hybrid DFT (HSE06) run on HfCu4ZnAl2 (P4/mmm) finished: min. optical phonon freq. at Γ (imag. as negative) = 72.71 1/cm
DFT (PBEsol) run on AgRu (P4/mmm, #123) finished: E_f = 0.67 eV/atom
DFT (r2SCAN) run on PbSi3C3Sn (Pm), -1% biaxial strain in the (001) plane finished: min. optical phonon freq. at Γ (imag. as negative) = 72.21 1/cm
DFT (LDA) run on CrCu2FePd2Pt2 (C222, #21) (remark: not the ground state) finished: calculated electronic band gap = 0.00 eV
PET-OMAD-S (machine-learned potential) run on BaMgTe2 (Pnma, #62) finished: Debye temperature (elastic) = 176.2 K
DFT (PBEsol) run on L10 PtV, -2% uniaxial strain along [001] finished: DOS within ~0.2 eV of EF = 0.734 states/eV per atom, ⟨vF⟩ = 4.272 10⁵ m/s, elastic strain energy = 7.227 meV per atom, longitudinal stress in uniaxial tension (+) or compression (−) = -7.647 GPa
DFT (PBEsol) run on CdSe4TeZn4 (R3m, #160), -1.6% biaxial strain in the (11-20) plane finished: elastic strain energy = 4.009 meV per atom, average of the two in-plane principal stresses (tension taken as positive) = -1.677 GPa
DFT (LDA) run on Hg5MnSe2Te4 (P3m1, #156) (remark: not the ground state) finished: DOS within ~0.4 eV of EF = 0.092 states/eV per atom, spin polarisation in the vicinity of the Fermi level = -0.44 %, maximum atom-resolved spin moment = 4.644 μB
HSE06+D3(BJ) run on IrSe4Sn (C2/m, #12), -1.6% biaxial strain in the (100) plane finished: atomic volume = 21.2 Å^3/atom
DFT (PBEsol) run on Au3Hg2In3Te8 (P-4) finished: min. optical phonon freq. at Γ (imag. as negative) = 15.01 1/cm
DFT (r2SCAN) run on O6PPbPt (P312, #149) finished: min. optical phonon freq. at Γ (imag. as negative) = 86.90 1/cm
DFT (PBEsol) run on AgKTe (P4/nmm, #129) finished: Debye temperature (elastic) = 164.4 K
hybrid DFT (HSE06) run on Mg4S4SeTeZn2 (Cm, #8) finished: vL (polycrystal) = 5.139 km s⁻¹, polycrystalline shear wave velocity = 2.583 km s⁻¹, Debye temperature (elastic) = 299.7 K
DFT (LDA) run on AlNi2Pt (I-4m2, #119) finished: calculated electronic band gap = 0.00 eV
mBJ run on Al2GaNP2 (P3m1, #156) finished: electron effective mass m* = 0.27 m₀
rVV10 run on 2H-MoTe2 (P63/mmc) (remark: doubtful) finished: κL along the c axis at 300 K = 2.312 W/mK [experimental value: thermal conductivity = 2.5 W/(m K) (single crystal, along c, 300 K, TDTR)]
optB86b-vdW run on MoPt2 (I4/mmm, #139) finished: atomic volume = 15.5 Å^3/atom [experimental value: MoPt2 (Immm): volume = 14.77 Å³/atom (diffraction)]
hybrid DFT (HSE06) run on GeHgIn2Sr (I4mm, #107), -1.6% biaxial strain in the (110) plane (remark: without LO-TO splitting) finished: highest optical phonon frequency at Γ = 192 1/cm
optB88-vdW run on Se6Sn2Ti (C2/m, #12) finished: atomic volume = 25.4 Å^3/atom
vdW-DF3-opt2 run on Ge2PdYZn (I-4m2, #119) finished: DOS within ~0.2 eV of EF = 0.212 states/eV per atom
hybrid DFT (HSE06) run on La2O6ScY (P-6m2, #187) finished: calculated Eg^dir = 2.990 eV
DFT (PBEsol) run on Sc2AuIn (P4/mmm), at 2 GPa (remark: doubtful) finished: ⟨vF⟩ = 3.211 10⁵ m/s
SevenNet-0 (machine-learned potential) run on Mg2MoO8Sc2W (C2/m, #12) (remark: not the ground state; doubtful: it relaxed to a cell whose proportions differ from the given one's by over 8%) finished: arithmetic mean of the Voigt and Reuss shear moduli = 35.42 GPa, VRH Young's modulus = 96.32 GPa, maximum zone-centre phonon frequency ω_max of the modelled cell = 545.2 1/cm, Poisson's ratio (Voigt–Reuss–Hill average) = 0.359, vL (polycrystal) = 5.569 km s⁻¹, polycrystalline shear wave velocity = 2.608 km s⁻¹
DFT (PBEsol) run on SbTaTi (I4/mmm, #139) (remark: without LO-TO splitting) finished: highest optical phonon frequency at Γ = 249 1/cm